Computed values

formula  symmetry  system  observed  theory  remark  result
HfZrNi$_{2}$Sn$_{2}$  R3m  neutral V$_\text{Ni}$ center (next to 1 Hf, 4 Sn and 3 Zr), 24-atom host supercell, chemical potentials taken from the elemental phases  -  MACE-MPA-0 (machine-learned potential)  -  formation energy 1.9 eV
HInO$_{2}$  Pmn2$_{1}$  (100) face, film thickness 10.0 Å  HInO2 (Pmn21): optical gap 3.7 eV (at an unstated temperature, by diffuse reflectance, on a powder)  PBE+D3  -  computed E$_{g}$^dir 1.554 eV
HfSTe  -  neutral V$_\text{S}$ center in a sheet, 36-atom host supercell, chemical potentials taken from the elemental phases  -  GGA-PBE  -  formation energy 3.9 eV
Ta$_{2}$WRu  P4/mmm  (110) face, film thickness 11.2 Å  -  r2SCAN+SOC  -  computed energy gap 0.0 eV
C40 MoSi$_{2}$  -  neutral V$_\text{Mo}$ center, supercell of 27 atoms, under silicon-rich conditions  -  PET-MAD-S 1.6 (machine-learned potential)  -  formation energy 1.6 eV
MgAl4  P-1  (010) surface, 14.1 Å film  -  GGA-PBEsol  -  mean nearest-neighbor separation 2.779 angstrom; film thickness (nucleus to nucleus) 12.88 angstrom; min. internuclear distance 2.687 angstrom
wurtzite MgO  P63mc  (11-20) surface, 9.9 Å film  bulk MgO (Fm-3m): band gap 8.0 eV (probably optical gap)  HSE06 hybrid DFT  -  computed energy gap 4.6 eV
Ge$_{3}$Si$_{5}$  Amm2  -  -  DFT-LDA  -  atomic volume 20 Å³/atom
Y3Pd4  R-3  neutral Pd-on-Y antisite, 28-atom cell  -  r2SCAN meta-GGA  -  average DOS within approximately ±0.4 eV of the Fermi level 0.441 states/eV per atom
TiSnS$_{2}$Se$_{2}$  P2/m  nanosheet, 1-layer  -  DFT-LDA  -  average DOS within approximately ±0.2 eV of the Fermi level 0.206 states/eV per atom
BN  P$\bar{6}$m2  neutral V$_\text{B}$ center (site 1 of 2), supercell size: 36 atoms  undoped BN (P-6m2): optical gap 6.04 eV (deep-UV cryogenic micro-photoluminescence of the exciton)  DFT-LDA  doubtful: the moment doesn't fit the electron count, so bands are partly filled on this k-mesh  computed largest gap near E$_{F}$ 3.472 eV; computed HOMO-LUMO energy gap ΔE$_{HL}$ 0.000 eV
Al3Ga2P4Sb  Cm  -  -  GGA-PBEsol  doubtful: it includes the strain energy of another functional's geometry  formation energy referenced to the Imm2 phases of Ga$_{5}$P$_{4}$Sb and Al$_{5}$P$_{4}$Sb 8.966 meV per atom
NiCuAl  Imm2  (100) face, film thickness 4.1 Å  -  GGA-PBE  -  mean nearest-neighbor separation 2.485 angstrom; film thickness (nucleus to nucleus) 2.774 angstrom; min. internuclear distance 2.447 angstrom
Li$_{2}$SrPbN$_{2}$  Fmmm  -  -  GGA-PBE  -  atomic volume 18 Å³/atom
WMoSi$_{4}$  Cmmm  -  -  PET-OMAD-S (machine-learned potential)  -  bulk modulus K 209 GPa
AlGa3P4  P-42m  under +2.4% of biaxial strain in the (001) plane  -  GGA-PBEsol  -  a 5.576 angstrom; c lattice constant 5.318 angstrom